First-principles data

According to DFT (PBEsol), Ga6P2AsSb3 (P3m1) (under uniaxial strain of +2.4% in the [0001] direction) (remark: without LO-TO splitting) has an ω_max(Γ) of 337 cm^-1. At the HISS level, InGaAsP (P-4m2) (remark: without LO-TO splitting) shows an ω_max(Γ) of 367 cm^-1. According to DFT (r2SCAN), Mg3Sc2Rh (P4/mmm) (remark: without LO-TO splitting) has an ω_max(Γ) of 262 cm^-1. At the DFT (PBEsol) level, CaBiAsO6 (P312) ((11-20) biaxial strain, ε = +1%) (remark: without LO-TO splitting) shows an ω_max(Γ) of 633 cm^-1. At the r²SCAN+D3(BJ) level, GaCl (C2/m) (+1.2% shear strain between [100] and [010]) (remark: without LO-TO splitting) shows an ω_max(Γ) of 321 cm^-1. At the DFT (PBEsol) level, Pt5SnP (P4/mmm) (remark: without LO-TO splitting) shows an ω_max(Γ) of 355 cm^-1. According to DFT (PBEsol), WRu5Si4 (P4/mmm) (remark: without LO-TO splitting) has an ω_max(Γ) of 467 cm^-1. At the DFT (PBEsol) level, LaTi2PdAu (I4mm) (remark: without LO-TO splitting) shows an ω_max(Γ) of 247 cm^-1. At the DFT (r2SCAN) level, InGaPSb (Pmm2) ((100) biaxial strain, ε = +1%) (remark: without LO-TO splitting) shows an ω_max(Γ) of 299 cm^-1. At the PET-MAD-S 1.6 (machine-learned potential) level, zinc-blende SiGe (F-43m) ((110) biaxial strain, ε = +1.2%) (remark: without LO-TO splitting) shows an ω_max(Γ) of 406 cm^-1. As measured, Si0.5Ge0.5 (diamond-type random alloy, Fd-3m) has a highest zone-centre phonon of 490 cm⁻¹ (film, 300 K, Raman scattering). According to HISS, Ti3RePd2 (P4/mmm) (lattice parameters set to Ti3ReNi2 values) (remark: without LO-TO splitting) has an ω_max(Γ) of 350 cm^-1. At the hybrid DFT (HSE06) level, Zr2InN (P63/mmc) (+1.5% uniaxial strain along [0001]) (remark: without LO-TO splitting) shows an ω_max(Γ) of 528 cm^-1. According to DFT (PBEsol), Ga5PAs2Sb2 (R3m) (remark: without LO-TO splitting) has an ω_max(Γ) of 339 cm^-1. According to DFT (r2SCAN), Ga2AlP2As (Cm) (under uniaxial strain of +0.8% in the [100] direction) (remark: without LO-TO splitting) has an ω_max(Γ) of 433 cm^-1. At the HSE06+D3(BJ) level, InSbS3 (C2/m) ((100) biaxial strain, ε = -1%) (remark: without LO-TO splitting) shows an ω_max(Γ) of 340 cm^-1. According to DFT (r2SCAN), In2Al2AsSb3 (Pmm2) (remark: without LO-TO splitting) has an ω_max(Γ) of 329 cm^-1. At the DFT (r2SCAN) level, MgNiCuZn (F-43m) (under 7.5 GPa) (remark: without LO-TO splitting) shows an ω_max(Γ) of 342 cm^-1. According to DFT (r2SCAN), Ba3Mn2O5 (Immm) (remark: not the ground state; without LO-TO splitting) has an ω_max(Γ) of 508 cm^-1. According to rVV10, InS (R-3m) (+4.5% shear strain between [11-20] and [0001]) (remark: without LO-TO splitting) has an ω_max(Γ) of 277 cm^-1. As measured, unstrained InS (Pnnm) has a highest zone-centre phonon of 317.6 cm⁻¹ (single crystal, 300 K, Raman scattering). According to DFT (PBEsol), CuAl3P2Se2 (P-4m2) (remark: without LO-TO splitting) has an ω_max(Γ) of 444 cm^-1. According to DFT (PBEsol), Nb10CoRh (C2/m) ((100) biaxial strain, ε = +1.5%) (remark: without LO-TO splitting) has an ω_max(Γ) of 251 cm^-1. According to DFT (PBEsol), TiIrAuCu (Pmmm) (remark: without LO-TO splitting) has an ω_max(Γ) of 241 cm^-1. At the DFT (PBEsol) level, ZrSe2 (I-42d) (remark: without LO-TO splitting) shows an ω_max(Γ) of 269 cm^-1. At the DFT (PBEsol) level, RbSnInBr4Cl2 (C2) (-0.8% biaxial strain in the (001) plane) (remark: without LO-TO splitting) shows an ω_max(Γ) of 232 cm^-1.